First-principles data

At the PET-OMat-S (machine-learned potential) level, ordered Ta0.5Nb0.5As (Imm2) (-1.2% biaxial strain in the (001) plane) shows a lowest optical-branch frequency at the BZ center (negative for an imaginary mode) of 131.7 cm^-1. At the r2SCAN meta-GGA level, ScSb (P6_3/mmc) (started as NiAs type) shows a B_0 of 70 GPa. Measurements on ScSb (Fm-3m) find a bulk modulus of 58 GPa. At the MVS level, FeCo3 (P-6m2) shows a magnetization M of 1.97 μB per atom. At the r2SCAN+rVV10 level, orthorhombic PbO shows a cell volume per atom of 19.2 Å3/atom. Experiment gives PbO (Pbcm) a volume of 19.08 Å³/atom (diffraction).